Calculated properties

orthorhombic MoNbS₂Se₂ (Imm2), N_S (next to 3 Nb), 1 of 8 replaced; HSE06+D3(BJ); electronic DOS in a window of about ±0.4 eV centered on the Fermi energy 0.197 states/eV per atom
monoclinic ordered Mg₀.₅Zn₀.₅O (P2/m), Se_O (next to 4 Mg and 2 Zn), 1 of 16 replaced; PBEsol; substitution energy E_sub 5.85 eV
(100)-oriented tetragonal yttrium tantalum germanide YTaGe surface (P4/nmm), 6.0 Å thick; LDA; electronic DOS in a window of about ±0.2 eV centered on the Fermi energy 1.222 states/eV per atom
zircon-type yttrium orthoarsenate; WC; hole effective mass m_h* harmonically averaged over directions 2.801 m0
(110)-oriented cubic intermetallic IrRhIn₂ surface (Fm3̄m), 6.8 Å thick; PBEsol; surface energy σ 1.32 J m⁻²
trigonal yttrium zirconium silicide Y₄ZrSi₃ (P3̄1m), Hf_Zr, 1 of 4 replaced; r2SCAN; substitution energy E_sub 0.21 eV
rhombohedral rubidium thallium iodide RbTlI₂ (R3m), Cd_Tl, 1 of 7 replaced; PET-OMat-S (machine-learned potential); substitution energy E_sub 1.41 eV
tetragonal hafnium tin antimonide Hf₅SnSb₂ (I4/mcm); vdW-DF-C09; electronic DOS in a window of about ±0.4 eV centered on the Fermi energy 0.716 states/eV per atom
vacancy-ordered double perovskite Cs2TeBr6 (Fm-3m), I substituting for Br, 1 in 24; r2SCAN; calculated width of the largest electronic gap close to E_F 2.089 eV; calculated E_LUMO − E_HOMO 2.089 eV; vs expt.: undoped Cs2TeBr6 (Fm-3m): optical gap = 2.2 eV (optical)
tetragonal intermetallic Ti₅TaIr₂ (P4̄m2), Ni_Ir, 1 of 8 replaced; r2SCAN; electronic DOS in a window of about ±0.4 eV centered on the Fermi energy 1.102 states/eV per atom
tetragonal intermetallic MgZr₃Co₂ (P4/mmm); PBEsol (remark: without LO-TO splitting); highest optical phonon frequency at Γ 225 cm⁻¹
(100)-oriented monoclinic intermetallic Ta₅Mo surface (C2/m), 4.9 Å thick; MVS; electronic DOS in a window of about ±0.2 eV centered on the Fermi energy 0.483 states/eV per atom